Benchmark for BaNb2O6 (P21/c)

Volume: calculated: GGA-PBE 14.35 Å³/atom | experiment: 13.86 Å³/atom (diffraction)